{"compound": "GeN₂OSi", "space_group": "P2₁", "system": "+2.25% biaxial strain in (100), no Poisson relaxation", "method": "GW (G0W0@PBE)", "calculated direct band gap [eV]": 5.232}
{"compound": "ordered Ba₀.₅Sr₀.₅TiO₃", "space_group": "Pm", "system": "+1.5% axial strain in the [100] direction", "method": "DFT-HSE06", "calculated direct band gap [eV]": 3.996, "experiment": "Ba0.5Sr0.5TiO3 (alloy, Pm-3m): smallest direct gap = 3.96 eV (film, optical transmittance)"}
{"compound": "rock-salt lithium bromide", "system": "shear strain of +3.6% between the [001] and [110] directions", "method": "HSE06@PBE", "calculated direct band gap [eV]": 5.896, "experiment": "unstrained LiBr (Fm-3m): band gap = 7.9 eV"}
{"compound": "BiGe₂Sb₃Te₈", "space_group": "Cm", "method": "vdW-DF2", "calculated direct band gap [eV]": 0.369}
{"compound": "PbFe₂TiO₆ (lead iron titanium oxide)", "space_group": "R3", "system": "+1% biaxial strain in (0001), no Poisson relaxation", "method": "DFT-PBEsol", "calculated direct band gap [eV]": 0.802}
{"compound": "orthorhombic LaYO3", "space_group": "Pnma", "method": "r²SCAN0", "calculated direct band gap [eV]": 7.487}
{"compound": "ordered Al₀.₅Ga₁.₅O₃", "space_group": "R3", "system": "biaxially strained by -0.8% in the (10-10) plane", "method": "HSE06@PBE", "calculated direct band gap [eV]": 5.313, "experiment": "Al0.5Ga1.5O3 (alloy, monoclinic beta, C2/m): band gap = 5.15 eV (film, XPS energy loss onset)"}
{"compound": "Rb₄AgCl₅ (rubidium silver chloride)", "space_group": "Immm", "method": "PBE0@PBE", "calculated direct band gap [eV]": 5.091}
{"compound": "SnSiO3", "space_group": "Amm2", "method": "B3LYP", "calculated direct band gap [eV]": 4.199}
{"compound": "orthorhombic magnesium silicon nitride", "space_group": "Pna2₁", "system": "biaxially strained by +1% in the (010) plane", "method": "HSE06@PBE", "calculated direct band gap [eV]": 5.634, "experiment": "MgSiN2 (Pna21): smallest direct gap = 6.35 eV (film, optical transmittance)"}
{"compound": "InGaAl2N4", "space_group": "I-42m", "system": "+2.25% shear strain between [100] and [001]", "method": "HSE06@PBE", "calculated direct band gap [eV]": 2.911}
{"compound": "zinc-blende CdSe", "space_group": "F-43m", "method": "HSE03", "calculated direct band gap [eV]": 1.380, "experiment": "band gap = 1.7 eV (sphalerite, 300 K, direct)"}
{"compound": "MgNb₂O₉PbSr₂", "space_group": "P-3m1", "system": "at 20 gigapascals", "method": "DFT-PBE", "calculated direct band gap [eV]": 3.326}
{"compound": "ordered Ga₀.₅Al₀.₅N", "space_group": "Pmn2₁", "system": "at 2 gigapascals", "method": "GW (G0W0@PBEsol)", "calculated direct band gap [eV]": 4.469}
{"compound": "AlBN₂", "space_group": "Amm2", "method": "rev-vdW-DF2", "calculated direct band gap [eV]": 3.167}
{"compound": "sodium bismuth sulfide", "space_group": "R-3m", "system": "+1.6% biaxial strain in (0001), no Poisson relaxation", "method": "DFT-PBEsol", "calculated direct band gap [eV]": 1.496, "experiment": "NaBiS2 (alloy, Fm-3m): band gap = 1.4 eV (nanostructure, optical absorption)"}
{"compound": "N₈PbSi₅", "space_group": "R-3m", "system": "biaxially strained by +4.5% in the (0001) plane", "method": "DFT-PBEsol", "calculated direct band gap [eV]": 0.804}
{"compound": "ordered Hf₀.₅Zr₀.₅Cl₄", "space_group": "P2", "method": "DFT (LDA)", "calculated direct band gap [eV]": 3.407}
{"compound": "laitakarite (Bi₄Se₃)", "space_group": "R-3m", "system": "biaxially strained by -0.8% in the (0001) plane", "method": "r²SCAN+rVV10", "remark": "doubtful: the gap is so narrow that the bands may be crossed or inverted", "calculated direct band gap [eV]": 0.138}
{"compound": "cesium hexaiodoplatinate", "space_group": "Fm-3m", "method": "DFT-HSE06", "calculated direct band gap [eV]": 1.456, "experiment": "optical gap = 1.3 eV (powder, UV-vis-NIR with integrating sphere)"}
{"compound": "wurtzite zinc(II) selenide", "space_group": "P6₃mc", "method": "PBE0", "calculated direct band gap [eV]": 2.968, "experiment": "band gap = 2.8 eV (wurtzite, 300 K, direct)"}
{"compound": "PbCaSn₂O₆ (lead calcium tin oxide)", "space_group": "P4/mmm", "method": "PBEsol+U", "calculated direct band gap [eV]": 2.228}
{"compound": "yttrium tantalate", "space_group": "P-4m2", "method": "DFT-HSE06", "calculated direct band gap [eV]": 4.378, "experiment": "YTaO4 (C2/c): optical gap = 5.0 eV (single crystal, absorption edge from Tauc plots of polarized transmittance)"}
{"compound": "BeGeP2", "space_group": "I-42d", "system": "+3% uniaxial strain along [001], other dimensions held", "method": "HSE06@PBE", "calculated direct band gap [eV]": 2.040}
{"compound": "hafnium orthosilicate", "space_group": "P-42₁m", "system": "at 2.5 gigapascals", "method": "PBE0@PBE", "calculated direct band gap [eV]": 5.869}
{"compound": "vacancy-ordered double perovskite cesium tin(IV) chloride", "method": "PW91", "calculated direct band gap [eV]": 2.646, "experiment": "optical gap = 3.97 eV (cubic vacancy-ordered double perovskite, powder, UV-visible reflectance/absorption)"}
{"compound": "2H-cuprous aluminate", "method": "DFT-PBEsol", "calculated direct band gap [eV]": 2.521}
{"compound": "2H-SSeW", "method": "DFT-PBEsol", "calculated direct band gap [eV]": 1.754, "experiment": "SSeW (alloy, P63/mmc): optical gap = 1.77 eV (1 layer, micro-photoluminescence peak)"}
{"compound": "zinc-blende BP", "space_group": "F-43m", "system": "+2.4% biaxial strain in the (001) plane, other dimensions held", "method": "GLLB-SC", "calculated direct band gap [eV]": 3.668, "experiment": "BP (F-43m): smallest direct gap = 4.25 eV (film, photo- and electroreflectance)"}
{"compound": "gallium(II) selenide", "system": "sheet", "method": "HSE06@PBE", "calculated direct band gap [eV]": 2.817}
{"compound": "germanium(IV) sulfide", "space_group": "Ibam", "system": "biaxially strained by -2.4% in the (001) plane", "method": "DFT (LDA)", "calculated direct band gap [eV]": 1.699}
{"compound": "β-silicon nitride", "system": "initial space group P63/m", "method": "HSE06@PBE", "calculated direct band gap [eV]": 5.952, "experiment": "Si3N4 (Fd-3m): band gap = 4.85 eV (powder, soft X-ray emission and absorption)"}